1. tetragonal iron disilicide (P4/mmm, tetragonal): r2SCAN meta-GGA thermal expansion at 300 K (a) 18.3 ppm/K, thermal expansion at 300 K (b) 18.3 ppm/K, thermal expansion at 300 K (c) 2.0 ppm/K; vs measured: FeSi2 (Cmce): linear thermal expansion coefficient 6.7 10⁻⁶/K (298 K), linear thermal expansion coefficient 7.7 10⁻⁶/K (polycrystal, 273 K, dilatometry)
2. 4H-carborundum: r2SCAN meta-GGA thermal expansion at 300 K (a) 2.5 ppm/K, thermal expansion at 300 K (b) 2.5 ppm/K, thermal expansion at 300 K (c) 2.4 ppm/K; vs measured: linear thermal expansion coefficient 4.2 10⁻⁶/K (4H, in the basal plane), linear thermal expansion coefficient 4.68 10⁻⁶/K (4H, along c)
3. Ca4Bi2O9 (P-3c1): r2SCAN meta-GGA thermal expansion at 300 K (a) 7.3 ppm/K, thermal expansion at 300 K (b) 7.3 ppm/K, thermal expansion at 300 K (c) 10.6 ppm/K
4. α-gallium(III) nitride: r2SCAN meta-GGA thermal expansion at 300 K (a) 4.1 ppm/K, thermal expansion at 300 K (b) 4.1 ppm/K, thermal expansion at 300 K (c) 3.6 ppm/K; vs measured: linear thermal expansion coefficient 5.59 10⁻⁶/K (hexagonal, in the basal plane), linear thermal expansion coefficient 3.17 10⁻⁶/K (along c, 300 K)
5. CaNbO3 (Pnma): r2SCAN meta-GGA thermal expansion at 300 K (a) 0.7 ppm/K, thermal expansion at 300 K (b) 11.1 ppm/K, thermal expansion at 300 K (c) 13.1 ppm/K
6. cinnabar (mercuric sulfide) (P3_221, trigonal): r2SCAN+rVV10 thermal expansion at 300 K (a) 15.9 ppm/K, thermal expansion at 300 K (b) 15.9 ppm/K, thermal expansion at 300 K (c) 21.0 ppm/K; vs measured: linear thermal expansion coefficient 18.1 10⁻⁶/K (trigonal, in the basal plane, 293 to 473 K), linear thermal expansion coefficient 22 10⁻⁶/K (cinnabar, single crystal, along c)
7. monoclinic Cu2SiS3: r2SCAN meta-GGA thermal expansion at 300 K (a) 9.7 ppm/K, thermal expansion at 300 K (b) 12.9 ppm/K, thermal expansion at 300 K (c) 7.6 ppm/K
8. W5Si3 (I4/mcm): r2SCAN meta-GGA thermal expansion at 300 K (a) 4.4 ppm/K, thermal expansion at 300 K (b) 4.4 ppm/K, thermal expansion at 300 K (c) 11.2 ppm/K
9. AlB2-type chromium diboride: r2SCAN meta-GGA thermal expansion at 300 K (a) 4.7 ppm/K, thermal expansion at 300 K (b) 4.7 ppm/K, thermal expansion at 300 K (c) 10.7 ppm/K; vs measured: linear thermal expansion coefficient 14 10⁻⁶/K (in the basal plane, 295 K, push-rod dilatometry), linear thermal expansion coefficient 8.81 10⁻⁶/K (along c, 300 to 1073 K, push-rod dilatometry)
10. ZnAl4As4Se (R3m): r2SCAN meta-GGA thermal expansion at 300 K (a) 5.0 ppm/K, thermal expansion at 300 K (b) 5.0 ppm/K, thermal expansion at 300 K (c) 5.5 ppm/K
11. orthorhombic ordered Mg0.75Cd0.25O (Pmn2_1, orthorhombic): r2SCAN meta-GGA thermal expansion at 300 K (a) 7.1 ppm/K, thermal expansion at 300 K (b) 6.1 ppm/K, thermal expansion at 300 K (c) 1.7 ppm/K
12. monoclinic GaAlO3 (C2/m): r2SCAN meta-GGA thermal expansion at 300 K (a) 2.6 ppm/K, thermal expansion at 300 K (b) 5.8 ppm/K, thermal expansion at 300 K (c) 5.9 ppm/K